First-principles data

orthorhombic CsAuSe (Cmcm)
functional: DFT-PBE
hole mass (harmonic mean over directions): 0.856 m_e

hexagonal ordered InSe₀.₅S₀.₅ (P-6m2), -1% biaxial strain in the (0001) plane
functional: PBE0@PBE
calculated band gap: 2.14 eV

rhombohedral LiSbTe₂ (R-3m)
functional: PET-OMAD-S (machine-learned potential)
bulk modulus: 30 GPa

akimotoite (MgSiO₃) (R-3)
functional: MACE-MPA-0 (machine-learned potential)
volume: 9.0 Å³ per atom
experiment: volume 8.75 Å³/atom (diffraction)

orthorhombic Ca₅ZnO₆ (Amm2)
functional: DFT (r2SCAN)
volume: 15.5 Å³ per atom

GaAlIn2N4 (Pmm2)
functional: PBEsol+D3(BJ)
calculated band gap: 0.31 eV

ErCo6Al6 (Immm)
functional: DFT-PBE
remark: 4f levels left out
calculated gap between filled and empty bands at the mesh's k-points, which can be wider than the band gap (0 if under 0.1 eV): 0.00 eV

orthorhombic TiFe₃Co₂ (Cmmm)
functional: DFT-PBE
remark: doubtful
energy of formation: -0.12 eV per atom